Computed values

According to SevenNet-0 (machine-learned potential), Mn3RhN (space group Pm-3m) (+2.4% biaxial strain in the (001) plane) has a cell volume per atom of 12.1 Å3/atom.

At the r²SCAN+D3(BJ) level, Al4Se3S (space group P3m1) shows a hole effective mass (harmonic mean over directions) of 0.548 m0.

At the revTPSS level, TiNbAl₄ (space group Amm2, No. 38) (remark: doubtful: it includes the strain energy of another functional's geometry) shows an E_f of -0.41 eV per atom.

At the PET-MAD-S 1.6 (machine-learned potential) level, CdTiPAs (space group R3m) (-2% biaxial strain in the (0001) plane) shows a lowest zone-center optical phonon frequency (negative if imaginary) of 44.47 cm^-1.

At the DFT (PBEsol) level, hexagonal-diamond Ge (space group P6₃/mmc, No. 194) ((0001) plane strained biaxially by +0.75%) shows an E_strained − E_unstrained of 1.176 meV/atom and an average in-plane stress (tensile positive) of 1.131 GPa.

According to DFT (PBE), LiNbO2 (space group P63/mmc) (-0.5% biaxial strain in the (0001) plane) has a cell volume per atom of 9.6 Å3/atom. Experimentally, unstrained LiNbO2 (P63/mmc) has a volume of 9.66 Å³/atom (diffraction).

At the DFT (PBE) level, zincblende CdTe ((111) plane strained biaxially by -1%) shows a lowest zone-center optical phonon frequency (negative if imaginary) of 133.3 cm^-1.

At the PET-OMat-S (machine-learned potential) level, HgCd₂Te₃ (space group P3m1, No. 156) shows a cell volume per atom of 36.6 Å3/atom.

According to DFT-LDA, fcc Ni (ISPIN = 1) (remark: doubtful: the average over energy may be far from the value at the Fermi level itself, and can even change the other way) has an electronic DOS in a window of about ±0.4 eV centered on the Fermi energy of 2.063 states/eV per atom.

According to r2SCAN meta-GGA, Th₂Au (space group I4/mcm, No. 140) has a cell volume per atom of 28.0 Å3/atom. In the lab, it shows a volume of 27.79 Å³/atom (diffraction).

According to HSE06@PBE, Hf₃ZrO₈ (space group Pmm2, No. 25) ((100) plane strained biaxially by +0.8%) has a calculated energy band gap of 6.36 eV.

At the DFT (PBEsol) level, PbAs (space group P6̄m2, No. 187) (remark: without LO-TO splitting) shows a highest Γ-point phonon frequency of 76 cm^-1.